Compound & Symmetry & System & experiment & Theory & Remark & Result \\
\hline
LiNb2AgO6 & R32 & - & - & PET-OMat-S (machine-learned potential) & - & average volume per atom 12 A^3/atom \\
ZrSnS4 & P-3m1 & - & - & PBE+rVV10L & doubtful: it includes the strain energy of another functional's geometry & ΔHf -1.0 eV per atom \\
SnGeO2 & P4/nmm & - & - & DFT-LDA & - & electron effective mass 0.24 m0 \\
cubic barium fluoride & Fm-3m & - & bulk modulus 57 GPa & DFT (PBEsol) & - & bulk modulus K 63 GPa \\
TiPtSi2 & Pm & [100] axis strained by +3%, remaining dimensions unchanged & - & DFT (PBEsol) & - & calculated energy gap 0.0 eV \\
CdAl2HfO6 & P-3m1 & +3% biaxial strain in (0001), no Poisson relaxation & - & r2SCAN meta-GGA & - & calculated energy gap 2.2 eV \\
Ta3Hf2CrSb2 & Pm & - & - & SevenNet-0 (machine-learned potential) & - & average volume per atom 19 A^3/atom \\
Cu2PbO2 & C2/c & - & - & SCAN & - & electron effective mass 0.41 m0 \\
Sn4SSe3 & Pm & - & Sn4SSe3 (alloy, Pnma): band gap 0.99 eV (77 K) & rVV10 & - & calculated direct gap Eg,dir 0.909 eV \\
CaZrO2Se & Amm2 & - & - & DFT (PBE) & - & electron effective mass 0.46 m0 \\
bismuth pentafluoride & I4/m & - & volume 15.26 Å³/atom (diffraction) & PBE+D3(BJ) & doubtful & average volume per atom 16 A^3/atom \\
ZrTi3Te4P2 & - & sheet, +4.5% biaxial strain in its plane & - & DFT (PBE) & - & E_vac − EF 5.1 eV \\
CdZnS2 & P3m1 & +3% biaxial strain in the (0001) plane, other dimensions held & - & DFT-LDA & - & calculated energy gap 1.0 eV \\
AgGaSSe & R3m & - & - & DFT-LDA & - & ΔHf -0.1 eV per atom \\
MgZnO2 & P3m1 & - & - & DFT (PBE) & - & static dielectric constant ε0 8 \\
W3Mo2 & Fmmm & - & - & TPSS & - & DOS near EF (about ±0.2 eV) 0.493 states/eV per atom \\
RuCoCdAl & P4mm & - & - & MACE-MPA-0 (machine-learned potential) & - & bulk modulus K 123 GPa \\
MgZn5O6 & Cm & -2.4% [100] uniaxial strain & - & rigid-ion Morse (force field) & - & average volume per atom 12 A^3/atom \\
RbH2PO3Te & Cm & - & - & MACE-MPA-0 (machine-learned potential) & without LO-TO splitting & highest phonon wavenumber at q = 0 (without LO–TO splitting) 2753 cm^-1 \\
Sc3Ga2N5 & C2/m & - & - & DFT (PBEsol) & - & density ρ 5.426 g/cm^3; mean distance to the closest neighbouring atom 2.164 Å; length of lattice vector a 10.16 Å; b 3.109 Å; lattice parameter c 7.599 Å; interaxial angle β in the conventional cell 118.6 degrees \\
SnSi4C7 & P-6 & - & - & PBE+D3(BJ) & - & average volume per atom 13 A^3/atom \\
In2GaAlO6 & P-6m2 & -4.5% biaxial strain in the (0001) plane & - & DFT (PBE) & without LO-TO splitting & highest phonon wavenumber at q = 0 (without LO–TO splitting) 676 cm^-1 \\
Ge2SSe & - & sheet, in-plane strain: -2.4%, biaxial & - & revTPSS & - & calculated energy gap 1.0 eV \\
WMoTe4 & - & sheet & - & DFT (PBEsol) & - & orientationally averaged effective hole mass (harmonic average) 0.546 m0 \\